Calculations on K2CuNbSe4 (Fddd) with HISS yield a computed smallest direct gap of 3.006 eV.

With PBEsol+D3, we obtain for a freestanding sheet of BiInTe3 (P21/m) (2 layers thick) (remark: doubtful: the gap is so narrow that the bands may be crossed or inverted) a computed smallest direct gap of 0.218 eV.

Calculations on a thin film exposing the (100) face of AgAlO2 (thickness ≈ 11 Å) with DFT-r2SCAN yield a computed smallest direct gap of 1.349 eV.

With HSEsol, we obtain for a freestanding sheet of hexagonal ZnIn2S4 (P63mc) (layer count 1) a computed smallest direct gap of 0.311 eV. When ZnIn2S4 (hexagonal layered, P63mc) is measured, the optical gap is 2.98 eV (few layers, 2 layers, optical absorption).

Calculations on the (10-10) surface of In3P2As (P63mc) (3.6 Å film) with mBEEF yield a computed smallest direct gap of 1.885 eV.

Calculations on the (11-20) YPdAs surface (P63mc) (4.3 Å slab) with DFT-HSE06 yield a computed smallest direct gap of 1.609 eV.

With DFT-HSE06, we obtain for ordered PbSnS1.5Se0.5 (P4mm) a computed smallest direct gap of 0.377 eV.

Calculations on the (010) surface of Ag2CdSiSSe3 (Cm) (12.2 Å film) with DFT-PBEsol yield a computed smallest direct gap of 1.115 eV.

With DFT-HSE06, we obtain for the (100) surface of Ga5P3As2 (Imm2) (7.8 Å film) a computed smallest direct gap of 1.842 eV. In experiments on GaP0.6As0.4 (alloy, F-43m), the smallest direct gap is 2.16 eV (polycrystal, 1e+17 carriers per cm³, 300 K, electroreflectance).

With DFT-HSE06, we obtain for the (100) surface of In2AlN3 (I-4m2) (10.1 Å film) a computed smallest direct gap of 1.630 eV.

Calculations on the (0 0 1) CsHg2GaTe4 surface (I222) (18.9 Å slab) with PBEsol+D3(BJ) yield a computed smallest direct gap of 1.369 eV.

Calculations on a thin film exposing the (110) face of CaYIr (thickness ≈ 7 Å) with DFT-r2SCAN (remark: doubtful: the gap is so narrow that the bands may be crossed or inverted) yield a computed smallest direct gap of 0.043 eV.

Calculations on the (1 0 0) ScSbTe surface (I4/mmm) (4.1 Å slab) with DFT-HSE06 yield a computed smallest direct gap of 1.301 eV.

Calculations on the (1 1 0) YTaN2O surface (Pmc21) (6.3 Å slab) with HSEsol yield a computed smallest direct gap of 3.242 eV. Experiment gives bulk YTaN2O (alloy, Pnma) a band gap of 2.1 eV (diffuse reflectance).

Calculations on SrCuO4 (P-1) with HISS yield a computed smallest direct gap of 2.821 eV.

Calculations on the (1 0 0) SrS3 surface (P-421m) (6.7 Å slab) with evGW0@PBEsol yield a computed smallest direct gap of 3.860 eV.